Calculated properties

[r²SCAN+D3(BJ)] monoclinic Bi2TeSe2 in C2/m, monoclinic: crystallographic density Dx = 7.516 g/cm^3, average nearest-neighbor distance = 2.928 angstrom, lattice parameter a = 20.37 angstrom, lattice parameter b = 4.224 angstrom, c = 7.297 angstrom, conventional unit-cell parameter β = 98.10 deg [expt.: Bi2TeSe2 (tetradymite structure, R-3m): density = 7.94 g/cm³ (from X-ray cell)]
[GW (G0W0 from HSE06)] tetragonal Ga2Se2Te in I41md, tetragonal, biaxially strained by -1.5% in the (001) plane: calculated band gap Eg = 3.1 eV
[DFT (PBEsol)] monoclinic Ag3Pd2Sn in C2, monoclinic: N(E) within ~0.2 eV of EF = 0.345 states/eV per atom
[DFT (PBEsol)] KNbO3 in Pm-3m: threshold energy for strong absorption (10 per micrometer) = 2.406 eV, reflectance at 589 nm = 24.15 %, index of refraction at 589 nm = 2.932, extinction coefficient at 589 nm = 0.026, index of refraction at 193 nm = 1.816 [expt.: KNbO3 (Amm2): refractive index = 2.33 (at 633 nm)]
[SevenNet-0 (machine-learned potential)] orthorhombic Ba2SiS4 (barium orthothiosilicate) in Ama2, orthorhombic: ΔEf = -1.6 eV atom⁻¹
[hybrid DFT (HSE06)] cubic Zr3AlC in Pm-3m, cubic (remark: doubtful: it includes the strain energy of another functional's geometry): ΔEf = -0.6 eV atom⁻¹
[HSE06+D3] triclinic C3H7NO2 in P-1, triclinic: calculated band gap Eg = 7.4 eV
[hybrid DFT (HSE06)] monoclinic AuCrS2 in P2/c, monoclinic (remark: not the ground state): volume = 19 Å³ per atom [expt.: AuCrS2 (R3m): volume = 18.78 Å³/atom (diffraction)]
[DFT (r2SCAN)] CoIn2 in Fddd, -0.75% uniaxial strain along [001]: volume = 18 Å³ per atom [expt.: unstrained CoIn2 (Fddd): volume = 18.46 Å³/atom (diffraction)]
[M06-SX] orthorhombic YBiO2Se in Cmcm, orthorhombic, +2.4% equibiaxial strain in (100), other strain components zero: calculated lowest direct band-gap energy E_dir = 2.822 eV
[DFT (r2SCAN)] tetragonal UNCl (uranium nitride chloride) in P4/nmm, tetragonal: net magnetic moment μ = 0.7 Bohr magnetons per atom
[optPBE-vdW] Mn3Co4Si in I4/mmm: net magnetic moment μ = 1.6 Bohr magnetons per atom
[DFT (PBEsol)] rhombohedral Ga2AlB2P5 in R3m, rhombohedral, under uniaxial strain of -2% in the [0001] direction: average electron effective mass = 0.43 mₑ
[hybrid DFT (HSE06)] orthorhombic AlIn2N2P in Imm2, orthorhombic (remark: doubtful: it includes the strain energy of another functional's geometry): ΔEf = -0.3 eV atom⁻¹
[DFT (r2SCAN)] cubic Cu3AuTe2 in I4132, cubic: crystallographic density Dx = 9.167 g/cm^3, average nearest-neighbor distance = 2.667 angstrom, lattice parameter a = 9.766 angstrom, average distance from the Cu site to its 10 nearest neighbors = 2.885 angstrom
[MACE-MPA-0 (machine-learned potential)] tetragonal TaMo8 in I4/mmm, tetragonal, under an applied pressure of 3 GPa: volume = 16 Å³ per atom